Computed values

We ran DFT-HSE06 on Pr₈CoV₃O₁₆(AsO₄)₄ in #82 (remark: 4f levels left out) and found that its calculated band gap Eg is 2.85 eV. When the (001) surface of Ba2CuTaNb2O10 in P4/mmm (slab: large) is calculated with the study of adsorption in HSE06+D4 (starting from r²SCAN's structures), the H₂O adsorption energy (HSE06+D4) is -0.95 eV, the NH₃ adsorption energy (HSE06+D4) is -1.38 eV and the HSE06+D4 adsorption energy difference (H₂O minus NH₃) is 0.42 eV. We ran DFT-HSE06 on AgTaMo₂S₆ in #36 and found that its calculated minimum direct band gap is 1.32 eV. We ran DFT-r2SCAN on Zr₃₀In₅CBi₁₈ in #162 and found that its average volume per atom is 22.9 Å^3/atom. We ran DFT-r2SCAN on the (103) surface plane of MgAl₄SiAs₆ in #113 and found that its ionization potential is 5.37 eV. When the (110) surface of ScRhTe in F-43m is calculated with r²SCAN+rVV10, the surface energy γ is 1.30 J/m2. We ran DFT-r2SCAN on the (010) surface plane of Sc₂Hf₃Ir₃Cu₂Sn₂Sb₃ in #44 and found that its electron work function is 4.16 eV. When LiGeS in #166 is calculated with DFT-r2SCAN, the G is 27 GPa and the elastic modulus (E) is 68 GPa. We ran r²SCAN+D4 on Bi(TeO₃)I in #14 and found that its K0 is 26 GPa. We ran DFT-r2SCAN on CoTi₃V₄S₁₄ in #143 and found that its net magnetic moment μ is 0.14 Bohr magnetons per atom. We ran r²SCAN+rVV10 on the (121) surface of Sr3BSbN2 in Pnma and found that its ionization potential is 2.83 eV. When Ca₂CrTc₂O₁₂ in #15 is calculated with DFT-r2SCAN, the density is 3.66 g/cc, the energy relative to competing phases is 34 meV per atom and the cohesion energy is 5.30 eV per atom. We ran RPBE on the (111) surface plane of U₄Ru₇Ge₆ in #229 (remark: on the Ru side of (111), next to Ru and U) and found that its Ea(N₂(g) dissociative adsorption, RPBE) is 0.96 eV, its N₂ dissociation TS energy (RPBE) is 0.96 eV and its final-state energy EFS for N₂ dissociation (adjacent fragments, RPBE) is -1.46 eV. We ran DFT-r2SCAN on W9Tc11Zn3Si37 in P4mm and found that its K0 is 227 GPa. We ran r²SCAN+rVV10 on Cs₂Sb₃As₃Te in #14 and found that its average volume per atom is 39.8 Å^3/atom. When Ru₉Rh₆PdAu₈ in #157 is calculated with DFT-r2SCAN, the formation energy from the elements is 0.04 eV per atom. We ran HSE06+D3 on chalcopyrite copper indium ditelluride and found that its calculated minimum direct band gap is 1.21 eV, its calculated Eg (with SOC) is 0.96 eV, its density is 6.21 g/cc and its energy relative to competing phases is -36 meV per atom. As measured, it has a band gap of 0.97 eV (single crystal, 293 K, absorption edge from transmission and reflection), a band gap of 0.95 eV (chalcopyrite, 298 K) and a density of 6 g/cm³ (chalcopyrite). We ran r²SCAN+rVV10 on Hf₃TiGe₇TcF₃₂ in #8 and found that its formation energy from the elements is -2.93 eV per atom. When the point defect Va_O⁰ in Pb₄PtIr₃O₁₄ in #166 is calculated with DFT-r2SCAN, the change in net spin moment caused by a single vacancy is 0.00 μB. We ran r²SCAN+rVV10 on CuIn₅Al₄F₃₀ in #2 and found that its G is 39 GPa and its elastic modulus (E) is 90 GPa. When Al₆HfTcSi₁₆O₄₂(O₂)₃ in #1 is calculated with DFT-HSE06, the calculated band gap Eg is 3.47 eV. When the point defect B_C in dimagnesium tricarbide in #58 is calculated with the study of a defect (r²SCAN+rVV10, against HSE06's band edges, with one trapped carrier's self-interaction removed), the defect formation energy for a midgap Fermi level, minimized over the allowed atomic chemical potentials is 0.41 eV. We ran the study of a defect (r²SCAN+rVV10, against HSE06's band edges) on the point defect Hᵢ in Zn₄GeTe₅ in #156 and found that its defect formation energy for a midgap Fermi level, minimized over the allowed atomic chemical potentials is 1.50 eV. We ran DFT-r2SCAN on the (01-12) surface of Li12Ge2S5 in R-3m and found that its surface energy γ is 0.61 J/m2.